Task: estimate the r2SCAN result for MgIn2 (P-62m).
Answer: formation energy per atom -0.04 eV atom⁻¹

Q: What does WC give for In2TeS (Pmn21, No. 31) (remark: doubtful: it includes the strain energy of another functional's geometry)?
A: The formation energy per atom is -0.36 eV atom⁻¹.

Q: What does PBEsol give for PtAuCuIn (I-4m2, No. 119)?
A: The formation energy per atom is -0.23 eV atom⁻¹.

Task: estimate the SG4 result for Ca5MgTeS5 (Cm, No. 8) (remark: doubtful: it includes the strain energy of another functional's geometry).
Answer: formation energy per atom -1.84 eV atom⁻¹

Q: What does HSE06 give for Ag5Ga4 (I4/mmm) (remark: doubtful: it includes the strain energy of another functional's geometry)?
A: The formation energy per atom is 0.04 eV atom⁻¹.

Task: estimate the r2SCAN+rVV10 result for TaRhCuNi3 (R3m, No. 160).
Answer: formation energy per atom -0.25 eV atom⁻¹

Task: estimate the PBEsol result for ThCr2Si2-type RbCo2Se2 (remark: doubtful: it relaxed to a cell whose proportions differ from the given one's by over 8%).
Answer: formation energy per atom -0.49 eV atom⁻¹

Task: estimate the rev-vdW-DF2 result for Ag2F5 (C2/c, No. 15) (remark: doubtful: it includes the strain energy of another functional's geometry).
Answer: formation energy per atom -1.06 eV atom⁻¹

Task: estimate the PBEsol result for Hf2Ru (P4/mmm, No. 123).
Answer: formation energy per atom -0.48 eV atom⁻¹

Task: estimate the HSE06+D3(BJ) result for a two-dimensional crystal of VSnS4 (Pmn21, No. 31) (1 monolayer) (remark: doubtful: it includes the strain energy of another functional's geometry).
Answer: formation energy per atom -0.66 eV atom⁻¹

Task: estimate the PBEsol result for Nb3WMo2 (Cmmm, No. 65).
Answer: formation energy per atom -0.09 eV atom⁻¹

Task: estimate the vdW-DF2 result for CsHg2TlTe3Se (P1, No. 1) (remark: doubtful: it includes the strain energy of another functional's geometry).
Answer: formation energy per atom -0.31 eV atom⁻¹

Q: What does r2SCAN give for Cs3Ag2Cl3I2 (I4/mmm, No. 139)?
A: The formation energy per atom is -1.45 eV atom⁻¹.

Task: estimate the LDA result for SnSSe (Pmc21).
Answer: formation energy per atom -0.43 eV atom⁻¹

Task: estimate the PBEsol result for SmOBr (P4/nmm, No. 129).
Answer: formation energy per atom -2.74 eV atom⁻¹
As measured, SmOBr (P4/nmm) has a formation enthalpy of -941.3 kJ/mol (with estimated heat capacities, at 298 K, by Knudsen effusion).

Task: estimate the vdW-DF2 result for Cd4PdPtCu6 (R-3m, No. 166) (remark: doubtful: it includes the strain energy of another functional's geometry).
Answer: formation energy per atom -0.05 eV atom⁻¹

Q: What does vdW-DF3-opt1 give for InGeTe3 (P-31m, No. 162)?
A: The formation energy per atom is -0.17 eV atom⁻¹.

Q: What does r2SCAN+SOC give for BaPd2Au (R-3m, No. 166)?
A: The formation energy per atom is -0.57 eV atom⁻¹.

Task: estimate the PBEsol result for Ga6AsP4Sb (P1).
Answer: formation energy per atom -0.20 eV atom⁻¹

Task: estimate the MS2 result for ZrNbO4F (C2/m, No. 12) (remark: doubtful: it includes the strain energy of another functional's geometry).
Answer: formation energy per atom -3.09 eV atom⁻¹

Q: What does r2SCAN give for ZrIrP (P-62m, No. 189)?
A: The formation energy per atom is -1.19 eV atom⁻¹.

Task: estimate the PBEsol result for Li2WO4-IV (C2/c).
Answer: formation energy per atom -2.29 eV atom⁻¹
Measurements on Li2WO4 (R-3) find a formation enthalpy of -1603 kJ/mol.

Q: What does r2SCAN+D3(BJ) give for As4O2Se3S (Cm, No. 8)?
A: The formation energy per atom is -0.45 eV atom⁻¹.

Task: estimate the PBEsol result for Co2IrCu3Al3 (Fmm2, No. 42).
Answer: formation energy per atom -0.28 eV atom⁻¹

Q: What does LDA give for Ga5NP3As (R3m) (remark: doubtful: it includes the strain energy of another functional's geometry)?
A: The formation energy per atom is -0.31 eV atom⁻¹.

Task: estimate the r2SCAN+SOC result for Y4CuIn (P21/m, No. 11) (remark: doubtful: it includes the strain energy of another functional's geometry).
Answer: formation energy per atom -0.31 eV atom⁻¹

Task: estimate the MACE-MPA-0 (machine-learned potential) result for SrMg2O3 (Immm, No. 71).
Answer: formation energy per atom -2.79 eV atom⁻¹

Q: What does PBEsol give for NaLi3Cu2As2 (Pm, No. 6)?
A: The formation energy per atom is -0.42 eV atom⁻¹.

Task: estimate the SevenNet-l3i5 (machine-learned potential) result for VPd6Au2 (C2/m, No. 12).
Answer: formation energy per atom -0.17 eV atom⁻¹

Q: What does PBEsol give for Hf6Co4Cu5Au (Amm2, No. 38)?
A: The formation energy per atom is -0.29 eV atom⁻¹.

Q: What does LDA give for D019 MoIr3 (remark: doubtful: it includes the strain energy of another functional's geometry)?
A: The formation energy per atom is -0.34 eV atom⁻¹.

Q: What does HSE06 give for AgPt3Au4Al8 (P1, No. 1)?
A: The formation energy per atom is -0.66 eV atom⁻¹.